Simulation summary

When barium metagermanate in P6₃/mmc is calculated with HSE06@PBE, the calculated smallest direct gap is 5.506 eV.
When Zn₃InAlO₆ in R3m (uniaxial [11-20] strain of +0.75%) is calculated with SevenNet-0 (machine-learned potential), the mean atomic volume is 12.0 Å3/atom.
We ran r2SCAN+rVV10 on MgCdO₂ in P4mm (same cell size and shape as MgGeO₂) and found that its average DOS within approximately ±0.2 eV of the Fermi level is 0.221 states/eV per atom and its average vF is 3.500 10⁵ m/s.
When HfTiTe4 in P-3m1 is calculated with r2SCAN+rVV10, the average DOS within approximately ±0.2 eV of the Fermi level is 0.331 states/eV per atom.
When CaSrZr2O6 in P4/mmm (at 20 GPa) is calculated with optB88-vdW, the calculated smallest direct gap is 3.625 eV.
When a free-standing 2D crystal of SnSSe (biaxially strained in plane by +1.2%) is calculated with GGA-PBEsol, the ⟨dNN⟩ is 2.638 Å, the vertical height h between the lowest and highest atoms is 3.031 Å, the minimum distance from Sn to its nearest neighbors is 2.609 Å and the longest Sn bond length in the first coordination shell is 2.697 Å.
We ran PET-OMat-S+D3(BJ) (machine-learned potential) on Cd₄Se₃Te in P3m1 (uniaxial [0001] strain of -1.5%) and found that its lowest optical phonon frequency at Γ (imaginary shown as negative) is 21.38 cm⁻¹.
We ran PET-OMat-S (machine-learned potential) on HfSiO4 in Cmmm (-0.75% uniaxial strain along [001]) and found that its mean atomic volume is 10.3 Å3/atom. In experiments on unstrained HfSiO4 (I41/amd), the volume is 10.73 Å³/atom (diffraction).
When CsRbGe₂Cl₆ in Pm (uniaxial [100] strain of +1.6%) is calculated with revPBE+D3(BJ), the me* is 1.48 m_0.
We ran revPBE on CrTaC₂ in P4/mmm and found that its magnetization M is 0.58 μB per atom.
When Gd₃AlB in Pm-3m (same cell size and shape as Gd₃AlC) is calculated with GGA-PBE, the magnetization M is 4.33 μB per atom.
We ran GGA-PBE on AlGaZnO₄ in R3m and found that its E_f is -2.02 eV per atom.
We ran GGA-PBEsol on Al5N3As2 in I-4m2 and found that its average DOS within approximately ±0.2 eV of the Fermi level is 0.208 states/eV per atom.
We ran LDA on Al₂PAs in P3m1 and found that its calculated band gap is 1.14 eV.
When marcasite-type nickel diarsenide is calculated with GGA-PBEsol, the mean atomic volume is 16.0 Å3/atom. In the lab, NiAs2 (Pnnm) shows a volume of 16.29 Å³/atom (diffraction).
When rubidium nickel trichloride in P6₃/mmc (-2% (0001) biaxial strain) is calculated with HSE, the maximum spin magnetic moment on a single atom is 1.622 μ_B. When unstrained RbNiCl3 (hexagonal, P63/mmc) is measured, the ordered moment is 1.5 μB (for Ni, 4.2 K).
We ran PBE+D3(BJ) on copper indium phosphorus selenide in P-31c (+0.75% (0001) biaxial strain) and found that its lattice constant a is 6.405 Å, its cell parameter along the c axis is 12.93 Å, its crystallographic density Dx is 5.161 g/cm³, its ⟨dNN⟩ is 2.319 Å, its minimum distance from Se to its nearest neighbors is 2.217 Å and its longest Se bond length in the first coordination shell is 2.217 Å. Measurements on unstrained CuInP2Se6 (P-31c) find a = 6.39, c = 13.34 Å.
When TaNb₃ in Fm-3m (+2% (001) biaxial strain) is calculated with GGA-PBEsol, the crystallographic density Dx is 10.69 g/cm³, the ⟨dNN⟩ is 2.852 Å, the minimum distance from Nb to its nearest neighbors is 2.852 Å, the longest Nb bond length in the first coordination shell is 2.852 Å and the εzz (z normal to the (001) plane) is -2.134 %.
When Al4HfGeSi2O14 in Cm is calculated with r²SCAN (remark: doubtful), the hole eff. mass (directional harmonic avg.) is 3.019 m_0.
We ran EAM (force field) on Co₂AgCu₂ in R-3m (remark: without LO-TO splitting) and found that its ω_max(Γ) is 289 cm⁻¹.
We ran GGA-PBE on BiCuSeO in P4/nmm (P = 8 GPa) and found that its lowest optical phonon frequency at Γ (imaginary shown as negative) is 66.31 cm⁻¹.
We ran MACE-MPA-0+D3(BJ) (machine-learned potential) on BiGa₂N₃ in Imm2 (remark: without LO-TO splitting) and found that its ω_max(Γ) is 577 cm⁻¹.
We ran GGA-PBE on a free-standing 2D crystal of yttrium triiodide and found that its ⟨dNN⟩ is 3.043 Å, its vertical height h between the lowest and highest atoms is 3.535 Å, its lattice constant a is 7.698 Å and its mean Y-site bond distance (CN = 6) is 3.043 Å.
When Pb₃C₂Ge in P6₃mc is calculated with PET-OMat-S (machine-learned potential) (remark: without LO-TO splitting), the ω_max(Γ) is 447 cm⁻¹.